CO2 [Pnma], at 3 GPa / HSE06+D3 / maximum first-shell bond length around oxygen: 1.161 angstrom / dilatation ΔV/V: -19.40 %
alpha-alane (AlH3), 15 GPa / vdW-DF-C09 / theoretical Eg (direct): 3.425 eV; vs measured: AlH3 (R-3c) at ambient pressure: optical gap 3.72 eV (powder, UV-vis diffuse reflectance absorption edge)